First-principles data

monoclinic Sr₆TeS₄Se in C2/m, no. 12, pressurized to 0.5 GPa
functional: HSE
theoretical energy band gap: 2.94 eV

tetragonal LiAg₂TaSe₄ in I4̄, no. 82
functional: r2SCAN0
theoretical energy band gap: 2.89 eV

orthorhombic Li₇Cu in Cmmm, no. 65, +4.5% shear, axes [010] and [100]
functional: HSE
remark: doubtful: it relaxed to a cell whose proportions differ from the given one's by over 8%
theoretical energy band gap: 0.00 eV

trigonal Fe₃Co₄Sn₂ in P3̄m1, no. 164
functional: optB86b-vdW
theoretical energy band gap: 0.00 eV

tetragonal Hg₂MgSTe₂ in I4̄m2, no. 119, biaxial ε∥ = +1%, (110) plane
functional: B3PW91
theoretical energy band gap: 1.23 eV

triclinic Na₂AlGaSSe₃ in P1, no. 1
functional: HSE
theoretical energy band gap: 3.48 eV

rhombohedral Fe₄CoSi₂ in R3̄m, no. 166, keeping the Fe₄CoGe₂ lattice
functional: BEEF-vdW
theoretical energy band gap: 0.00 eV

rhombohedral InGaPSb in R3m, no. 160, keeping the InAlPSb lattice
functional: r²SCAN
theoretical energy band gap: 0.00 eV

monoclinic Sc₃WN₄ in P2/c, no. 13
functional: LDA
theoretical energy band gap: 0.00 eV

SnMn2SeS2 in C2/m, on the lattice of SnPt2SeS2
functional: HISS
theoretical energy band gap: 0.00 eV

orthorhombic ScZr₂Cu₃Al₃ in Amm2, no. 38
functional: HISS+SOC
theoretical energy band gap: 0.00 eV

trigonal Cs₂SO₃ in P3̄m1, no. 164
functional: HSE
theoretical energy band gap: 5.70 eV

Na2CdSiS4 in I-42m
functional: MN15-L
theoretical energy band gap: 2.39 eV

HgAsP in C2, -3.6% uniaxial strain along [010], other dimensions held
functional: HSE
theoretical energy band gap: 0.00 eV

trigonal HfZr₂Se₆ in P3̄1c, no. 163, (0001) in-plane biaxial strain of +2%, no out-of-plane cell relaxation
functional: HSE06+D3(BJ)
theoretical energy band gap: 1.15 eV

triclinic C₄₈H₂₆N₂₀ in P1̄, no. 2, pressurized to 1.5 GPa
functional: MS-PBEl
remark: doubtful: the gap is so narrow that the bands may be crossed or inverted
theoretical energy band gap: 0.06 eV

trigonal Sr₃Al₃Si₂NbO₁₄ in P321, no. 150
functional: TASK
theoretical energy band gap: 5.11 eV

monoclinic C₁₀H₈As₃O₆V in C2, no. 5
functional: rVV10
theoretical energy band gap: 1.64 eV

cubic TaMnCoAl in F4̄3m, no. 216
functional: GGA-PBEsol
remark: doubtful: the gap is so narrow that the bands may be crossed or inverted
theoretical energy band gap: 0.12 eV

Co2B in I4/mcm, +1% uniaxial strain along [110]
functional: HSE
theoretical energy band gap: 0.00 eV
measured: unstrained Co2B (I4/mcm): band gap = 0 eV (a metal, no gap)

PbFCl-type lanthanum fluorosulfide
functional: GW (G0W0@PBE)
theoretical energy band gap: 2.67 eV
measured: band gap = 2.71 eV (powder, diffuse reflectance)

Lu2SSe2 in Immm, +2% uniaxial strain along [001], other dimensions held
functional: HSE
theoretical energy band gap: 1.83 eV

orthorhombic Sr₂CdBi₂ in Cmc2₁, no. 36
functional: HSE
theoretical energy band gap: 0.47 eV

tetragonal Cs₂SnF₂I₄ in I4/mmm, no. 139
functional: BEEF-vdW
theoretical energy band gap: 1.21 eV